trigonal TaWMo (space group P3m1)
functional: DFT (PBEsol)
DOS within ~0.2 eV of E_F: 0.790 states/eV per atom
average Fermi velocity: 5.496 10⁵ m/s

Fe₂AlB₂ MAB phase
functional: revPBE
DOS within ~0.2 eV of E_F: 0.375 states/eV per atom
spin polarization near E_F: -2.62 %
maximum spin magnetic moment on a single atom: 1.331 μ_B
experimental value: ordered moment 1.22 μB (for Fe, 5 K, SQUID saturation magnetization per Fe atom)

rhombohedral Ga₄NP₂As (space group R3m)
functional: DFT-LDA
DOS within ~0.2 eV of E_F: 0.066 states/eV per atom

HgMg2Se3 (space group P-3m1), on the lattice of PbMg2Se3
functional: DFT (PBE)
remark: doubtful
DOS within ~0.2 eV of E_F: 0.092 states/eV per atom